With r²SCAN+rVV10, we obtain for GaAl2Sb3 (P3m1) a theoretical smallest direct gap of 0.900 eV.
Calculations on the R-niobium(V) oxide(100) surface (19.3 Å slab) with HSE06@PBE yield a theoretical smallest direct gap of 3.956 eV. Experimentally, bulk Nb2O5 (orthorhombic, Pbam) has a band gap of 3.5 eV.
With DFT-HSE06, we obtain for the AlBN2(11-20) surface (P3m1) (5.7 Å slab) a theoretical smallest direct gap of 3.522 eV.
Calculations on the Ga2AlAs3(010) surface (Imm2) (18.1 Å slab) with PBE0@PBE yield a theoretical smallest direct gap of 2.580 eV.
With HSE06@PBE, we obtain for a sheet of Sn4S3Se (Pm) (1 layer) a theoretical smallest direct gap of 1.561 eV. Experiment gives SnS0.75Se0.25 (alloy, orthorhombic, Pnma) a smallest direct gap of 1.2 eV (film, UV-Vis transmission).
With DFT-PBE, we obtain for the (11-20) surface of Ga4AlAs5 (R3m) (8.1 Å film) a theoretical smallest direct gap of 1.248 eV. In the lab, Al0.2Ga0.8As (alloy, F-43m) shows a band gap of 1.76 eV (film, low temperature, -400 mV bias, photocurrent onset).
Calculations on a two-dimensional (2D) nanosheet of BiPTa2O4S4 (Cm) (1-layer) with rev-vdW-DF2 yield a theoretical smallest direct gap of 2.461 eV.
With HSE06@PBE, we obtain for a sheet of Sb2Se3 (Pnma) (1 layer) a theoretical smallest direct gap of 1.382 eV. Experimentally, bulk Sb2Se3 (Pnma) has a smallest direct gap of 1.22 eV.
Calculations on the ZB indium(III) arsenide(110) surface (17.2 Å slab) with AM05 yield a theoretical smallest direct gap of 0.410 eV. In the lab, bulk InAs (zinc blende, F-43m) shows a band gap of 0.36 eV.
With HSEsol, we obtain for the (110) surface of chalcopyrite AgInSe2 (I-42d) (6.6 Å film) a theoretical smallest direct gap of 2.248 eV. In experiments on bulk AgInSe2 (I-42d), the band gap is 1.19 eV (optical transmission edge).
With DFT-PBE, we obtain for the InGaAl2P4(11-20) surface (P3m1) (7.8 Å slab) a theoretical smallest direct gap of 1.905 eV.
With vdW-DF-C09, we obtain for a sheet of Ga3Se2S (Cm) (1 layer) a theoretical smallest direct gap of 2.318 eV.